First-principles data

Mg3Zn2O5 (R-3m) / GW (G0W0 from r2SCAN) / calculated smallest direct gap 5.298 eV
SrNb2Se6 (C2/m, no. 12) / DFT-LDA / calculated smallest direct gap 0.523 eV
B2PAs (I-42d, no. 122) / evGW0@PBEsol / calculated smallest direct gap 2.026 eV
SiGe (P-3m1), -1.5% biaxial strain in the (0001) plane / r2SCAN meta-GGA / calculated smallest direct gap 0.565 eV
LiCuSe (P-6m2, no. 187) / HSE06 hybrid DFT / calculated smallest direct gap 1.336 eV
Al2TeSe4 (I4/m) / DD-RSH-CAM / calculated smallest direct gap 2.764 eV
chalcopyrite MgSiAs2, under 0.5 GPa / B1WC / calculated smallest direct gap 1.874 eV; vs experimental value: MgSiAs2 (I-42d) at ambient pressure: band gap = 1.83 eV
MgZnO2 (P4/mmm, no. 123), under 10 GPa / GLLB-SC / calculated smallest direct gap 4.922 eV; vs experimental value: MgZnO2 (alloy, P63mc): band gap = 4.5 eV (film)